Mg4RhCu [I422], +2.25% shear strain between [110] and [001] by optB88-vdW -> electronic density of states near the Fermi level (within about 0.2 eV) 0.242 states/eV per atom
cubic GeLiPdY [F-43m] by BEEF-vdW (remark: without LO-TO splitting) -> maximum zone-center phonon frequency (no LO-TO splitting) 340 cm⁻¹
hexagonal NbS [P-6m2], ε_biax = -2% in the (10-10) plane by DFT (PBEsol) -> volume per atom 14.8 Å³/atom [observed: unstrained NbS (P-6m2): volume 15.55 Å³/atom (diffraction)]
orthorhombic ordered W0.25Mo0.75N [Pmm2] by MS2 -> electronic density of states near the Fermi level (within about 0.2 eV) 0.536 states/eV per atom
orthorhombic ordered In0.75Al0.25Sb [Pmm2] by r2SCANh -> calculated band gap E_g 0.94 eV
orthorhombic CGaTi3 [Cmcm], under uniaxial strain of -2.4% in the [001] direction, other dimensions fixed by DFT (r2SCAN) -> electronic density of states near the Fermi level (within about 0.2 eV) 0.608 states/eV per atom, strain energy 9.043 meV atom⁻¹, σ_uniaxial (tensile > 0) -8.883 GPa
monoclinic La3Sb2Se2Y [Pm] by PET-OMat-S (machine-learned potential) -> Voigt–Reuss–Hill shear modulus 30.32 GPa, polycrystalline Young's modulus (Hill) 78.01 GPa, maximum phonon frequency at Γ (simulation cell) 163.1 cm⁻¹, formation energy referenced to the R-3m phases of La2SbSe and Y2SbSe 6.821 meV atom⁻¹, VRH Poisson's ratio 0.286, polycrystalline longitudinal elastic wave velocity v_l 4.049 km s⁻¹
tetragonal HfPt2 [I4/mmm] by r2SCAN+D3(BJ)+SOC -> electronic density of states near the Fermi level (within about 0.2 eV) 0.595 states/eV per atom, Fermi-surface average of v_F 3.703 10⁵ m/s
cubic Cl6Cs2Si [Fm-3m] by DFT (PBEsol) -> volume per atom 29.0 Å³/atom
orthorhombic C3Ge3Pb2 [Fmm2] by DFT (r2SCAN) -> lowest optical phonon frequency at Γ (imaginary shown as negative) 78.46 cm⁻¹
Ni2CuSn [I-4m2] by BEEF-vdW -> electronic density of states near the Fermi level (within about 0.2 eV) 0.619 states/eV per atom, Fermi-surface average of v_F 5.238 10⁵ m/s, direction-averaged ω_p 5.971 eV, unscreened plasma energy in the basal plane 5.920 eV, unscreened plasma frequency along c 6.072 eV, ρ × λ (directional average) 7.724 10⁻¹⁶ Ω m²
monoclinic Ag2B2SeTe3 [C2] by DFT (r2SCAN) -> hole effective mass (harmonic mean over directions) 0.225 m₀, maximum phonon frequency at Γ (simulation cell) 546.0 cm⁻¹
orthorhombic Al2As3BiIn2 [Pmm2] by DFT (LDA) -> electronic density of states near the Fermi level (within about 0.2 eV) 0.040 states/eV per atom
tetragonal CuTi2Zn [I4/mmm] by DFT (r2SCAN) -> electronic density of states near the Fermi level (within about 0.2 eV) 1.220 states/eV per atom, Fermi-surface average of v_F 3.377 10⁵ m/s, direction-averaged ω_p 5.574 eV, unscreened plasma energy in the basal plane 6.034 eV, unscreened plasma frequency along c 4.518 eV, ρ × λ (directional average) 6.444 10⁻¹⁶ Ω m²
L12 NiPt3, +2.25% shear, axes [110] and [001] by hybrid DFT (HSE06) -> electronic density of states near the Fermi level (within about 0.2 eV) 0.574 states/eV per atom, largest local magnetic moment (spin contribution) 1.498 μ_B, tangential stress 2.340 GPa
orthorhombic Pt3Ta [Fmmm] by DFT (LDA) -> volume per atom 15.2 Å³/atom [observed: Pt3Ta (Pmmn): volume 15.39 Å³/atom (diffraction)]
tetragonal CuPtZr4 [P4/mmm] by EAM (force field) -> volume per atom 19.7 Å³/atom
LaAgGa2 [R-3m] by DFT (PBEsol) -> bulk modulus B 74 GPa
orthorhombic O2S [Ama2] by PET-OMAD-S (machine-learned potential) -> volume per atom 14.8 Å³/atom [observed: O2S (Aea2): volume 18.45 Å³/atom (143 K, diffraction)]
cubic BaCaO8Y4 [F-43m] by DFT (LDA) -> hole effective mass (harmonic mean over directions) 1.711 m₀
trigonal GaIn5P4Sb2 [P3m1] by CAM-B3LYP (remark: doubtful) -> calculated band gap E_g 1.66 eV
rhombohedral Ga7P5Sb2 [R3m] by DFT (r2SCAN) -> calculated band gap E_g 0.15 eV
monoclinic Ag3AuIn2La2Mg2 [C2] by DFT (PBEsol) -> E_f -0.39 eV atom⁻¹
cubic CaCu [Pm-3m] by BEEF-vdW -> calculated band gap E_g 0.00 eV